DFT results

PET-OMat-S+D3(BJ) (machine-learned potential) gives In3Ga3Sb5P (Cm) a mean atomic volume of 30.2 Å3/atom.
PET-MAD-S 1.6 (machine-learned potential) predicts that HgPbSnSe3 (P3m1) has a mean atomic volume of 26.8 Å3/atom.
DFT (PBEsol) predicts that BaAg2Br8 (I422) (+2% uniaxial strain along [110]) has a mean atomic volume of 31.4 Å3/atom.
hybrid DFT (HSE06) gives orthorhombic Re$_5$Ga (Cmmm) a mean atomic volume of 14.5 Å3/atom.
SevenNet-0 (machine-learned potential) predicts that Sc2IrSn (P4/mmm) has a mean atomic volume of 20.3 Å3/atom.
PET-MAD-S 1.6 (machine-learned potential) predicts that trigonal LaGaSi$_2$ (P$\bar{3}$m1) has a mean atomic volume of 21.7 Å3/atom.
hybrid DFT (HSE06) predicts that Ca3As2P (P-62m) (-0.75% uniaxial strain along [0001]) has a mean atomic volume of 25.5 Å3/atom.
In experiments on MoBr3 (Pmmn), the volume is 28.70 Å³/atom (298 K, diffraction). mBEEF gives MoBr3 (R-3c) (remark: not the ground state) a mean atomic volume of 28.1 Å3/atom.
vdW-DF predicts that tetragonal PtRhAl$_2$ (I$\bar{4}$m2) has a mean atomic volume of 15.0 Å3/atom.
DFT (r2SCAN) gives orthorhombic PdNi$_3$Si$_4$ (Amm2) a mean atomic volume of 12.1 Å3/atom.
PET-OMat-S (machine-learned potential) gives FeSi4 (Fmmm) a mean atomic volume of 14.3 Å3/atom.
AM05 gives rhombohedral Au$_6$As$_2$O$_6$SeS (R3) a mean atomic volume of 19.4 Å3/atom.
DFT (PBEsol) gives trigonal Ga$_2$AlN$_3$ (P3m1) (uniaxial strain ∥ [0001]: +3%) a mean atomic volume of 11.3 Å3/atom.
DFT (r2SCAN) gives rhombohedral CdZnSSe (R3m) (uniaxial strain ∥ [0001]: -1.5%) a mean atomic volume of 23.9 Å3/atom.
DFT (r2SCAN) predicts that Ta2CN (P-3m1) has a mean atomic volume of 11.2 Å3/atom.
DFT (r2SCAN) gives La2InGaO6 (R-3) a mean atomic volume of 12.9 Å3/atom.
vdW-DF3-opt1 predicts that trigonal WMoS$_3$Se (P3m1) has a mean atomic volume of 18.3 Å3/atom.
Experimentally, LuNiSb (F-43m) has a volume of 20.04 Å³/atom (diffraction). DFT (r2SCAN) predicts that half-Heusler LuNiSb (F-43m) has a mean atomic volume of 20.1 Å3/atom.
In experiments on unstrained Si3N4 (P63/m), the volume is 10.40 Å³/atom (295 K, diffraction). hybrid DFT (HSE06) gives gamma-trisilicon tetranitride (+1% equibiaxial strain in (111)) a mean atomic volume of 8.3 Å3/atom.
DFT (PBEsol) gives orthorhombic SrYAl$_2$ (Amm2) a mean atomic volume of 26.8 Å3/atom.
When LuAsO4 (I41/amd) is measured, the volume is 12.53 Å³/atom (diffraction). MACE-MPA-0 (machine-learned potential) predicts that tetragonal lutetium orthoarsenate (I4$_1$/a) has a mean atomic volume of 11.5 Å3/atom.
SevenNet-l3i5 (machine-learned potential) predicts that trigonal RbCsHg$_2$As$_2$ (P$\bar{3}$m1) has a mean atomic volume of 35.3 Å3/atom.
DFT (r2SCAN) predicts that tetragonal InCoCu$_2$Sn$_8$ (I4/mmm) has a mean atomic volume of 23.4 Å3/atom.
Measurements on La2S3 (Pnma) find a volume of 25.78 Å³/atom (diffraction). PET-MAD-S 1.6 (machine-learned potential) predicts that rhombohedral dilanthanum trisulfide (R$\bar{3}$) has a mean atomic volume of 31.5 Å3/atom.
MS0 gives stannite Ag$_2$CdSnS$_4$ a mean atomic volume of 24.7 Å3/atom.
WC predicts that rhombohedral InGaPSb (R3m) (uniaxial strain ∥ [0001]: +3.6%) has a mean atomic volume of 28.0 Å3/atom.
DFT (PBEsol) predicts that rhombohedral B$_5$P$_3$Sb$_2$ (R3m) (+2% equibiaxial strain in (0001)) has a mean atomic volume of 14.5 Å3/atom.
r2SCAN+D4 predicts that monoclinic AgSeO3 (P21/m, no. 11) has a mean atomic volume of 12.2 Å3/atom.
DFT (PBEsol) predicts that tetragonal MgAuCu2 (I-4m2, no. 119) has a mean atomic volume of 14.2 Å3/atom.
r2SCAN+D4 predicts that Ga4NAs3 (Cm) has a mean atomic volume of 19.2 Å3/atom.
DFT (PBEsol) predicts that triclinic Re$_2$As$_3$P$_5$ (P1) has a mean atomic volume of 17.0 Å3/atom.
DFT (PBEsol) predicts that orthorhombic SrIrNi (Imma) has a mean atomic volume of 17.4 Å3/atom.